First-principles data

Formula & Symmetry & System & Theory & Remark & Result & expt. \\
\hline
potassium tantalum bismuth oxide (K$_3$Ta$_2$BiO$_9$) & P$\bar{3}$m1 & - & PBEsol & - & electron band mass 0.45 m_0 & - \\
tantalum germanide (TaGe) & P2$_1$3 & - & PBEsol & - & cell volume per atom 16 Å^3/atom & - \\
WPt5 & P-62m & +3% uniaxial strain along [1-100] & OFR2 & - & cell volume per atom 15 Å^3/atom & - \\
niobium iridium silicide (NbIrSi) & F$\bar{4}$3m & on the lattice of NbIrGe & optB88-vdW & without LO-TO splitting & maximum zone-center phonon frequency (no LO-TO splitting) 251 1/cm & - \\
half-Heusler HfPtPb & F$\bar{4}$3m & - & PBEsol & - & calculated band gap 0.8 eV & - \\
Mg4ZnO5 & R-3m & - & AM05 & - & electron band mass 0.36 m_0 & - \\
Sc2Te3 & C2/c & - & r2SCAN & - & cell volume per atom 30 Å^3/atom & Sc2Te3 (Fddd): volume 29.41 Å³/atom (298 K, diffraction) \\
CuZnHgBO$_4$ & I$\bar{4}$ & - & r2SCAN & - & enthalpy of formation -1.3 eV per atom & - \\
B2 PtAl & Pm$\bar{3}$m & - & r2SCAN & - & DOS within ~0.4 eV of E$_F$ 0.310 states/eV per atom & - \\
francium copper bromide (Fr$_4$CuBr$_3$) & Cmmm & - & vdW-DF2 & - & enthalpy of formation -1.5 eV per atom & - \\
rubidium lithium cadmium oxide (RbLiCdO$_2$) & C2/m & +1% biaxial strain in the (001) plane & HSE06 & - & calculated direct gap E$_g$,dir 2.655 eV & - \\
V-Ir compound V$_2$Ir$_3$ & Immm & at 12 GPa & r2SCAN & - & DOS within ~0.2 eV of E$_F$ 0.878 states/eV per atom & - \\
B4P3Sb & Amm2 & +0.75% uniaxial strain along [001] & PBEsol & - & strain energy per atom 0.575 meV per atom; uniaxial stress σ (positive in tension) 1.944 GPa & - \\
potassium silver telluride (KAgTe) & P4/nmm & - & r2SCAN & - & enthalpy of formation -0.7 eV per atom & - \\
Hf3PtS3Se5 & P3m1 & -1% biaxial strain in the (0001) plane & r2SCAN+rVV10 & - & unit-cell edge length a 3.650 angstrom; lattice constant c 23.79 angstrom; mass density 7.390 g/cm3; nearest-neighbor distance averaged over all atoms 2.561 angstrom; shortest bond length from Se to its first coordination sphere 2.487 angstrom; longest Se–X distance (X = first-shell neighbor) 2.662 angstrom & - \\
CdZn$_3$S$_3$Te & P3m1 & -1.5% uniaxial strain along [1-100] & HSE06 & without LO-TO splitting & maximum zone-center phonon frequency (no LO-TO splitting) 334 1/cm & - \\